[MACE-MPA-0 (machine-learned potential)] tetragonal thallium indium telluride [I4/mcm, No. 140]: compression modulus = 21 GPa; vs experimental value: bulk modulus 19.4 GPa (tetragonal TlSe-type (B37), powder, high-pressure synchrotron XRD)
[PET-OMat-S+D3(BJ) (machine-learned potential)] InBiSb6Te12 [Pm, No. 6]: V/N = 31.8 Å3/atom